First-principles data

According to r2SCAN, half-Heusler LuNiBi has an elastic shear modulus of 58.6 GPa and an elastic modulus (E) of 145 GPa.

At the r2SCAN level, alpha-LaB$_3$O$_6$ shows an elastic shear modulus of 56 GPa and an elastic modulus (E) of 147 GPa.

At the r2SCAN level, Li$_6$UO$_6$ (No. 166) shows an elastic shear modulus of 42 GPa and an elastic modulus (E) of 108 GPa.

At the r2SCAN+U level, alpha-PbO2-type MnF$_2$ shows an elastic shear modulus of 26 GPa and an elastic modulus (E) of 69 GPa. Experiment gives MnF2 (P42/mnm) a shear modulus of 30 GPa (single crystal, Voigt-Reuss-Hill average of measured single-crystal constants).

At the PBE level, NaIn2CrF6 (Fm-3m) shows an elastic shear modulus of 11.5 GPa and an elastic modulus (E) of 32 GPa.

At the r2SCAN level, NbW8Mn (R3m) shows an elastic shear modulus of 121 GPa and an elastic modulus (E) of 317 GPa.

According to r2SCAN+rVV10, Gd$_2$Mn$_2$I (No. 63) has an elastic shear modulus of 26.5 GPa and an elastic modulus (E) of 66 GPa.

According to r2SCAN, Sc$_4$Ir$_7$As$_6$ (No. 229) has an elastic shear modulus of 65 GPa and an elastic modulus (E) of 176 GPa.

According to r2SCAN, GdNiSn (No. 62) has an elastic shear modulus of 43 GPa and an elastic modulus (E) of 112 GPa.

At the r2SCAN level, YSc$_2$ZrN$_4$ (No. 139) shows an elastic shear modulus of 162 GPa and an elastic modulus (E) of 387 GPa.

At the r2SCAN+rVV10 level, TlGeTe3 (R-3) shows an elastic shear modulus of 9 GPa and an elastic modulus (E) of 24 GPa.

At the r2SCAN+rVV10 level, orthorhombic CsPbBr$_3$ shows an elastic shear modulus of 9 GPa and an elastic modulus (E) of 23 GPa. In the lab, CsPbBr3 (Pnma) shows a Young's modulus of 15.8 GPa.

According to r2SCAN, Pd2Cu2Au5In3 (P4/mmm) has an elastic shear modulus of 22 GPa and an elastic modulus (E) of 63 GPa.

According to r2SCAN, GdH$_3$ (No. 194) has an elastic shear modulus of 56 GPa and an elastic modulus (E) of 138 GPa.

According to r2SCAN, V$_2$CoB$_2$ (No. 71) has an elastic shear modulus of 202.1 GPa and an elastic modulus (E) of 492 GPa.

According to r2SCAN, KLuSe2 (Fd-3m) has an elastic shear modulus of 31 GPa and an elastic modulus (E) of 77 GPa.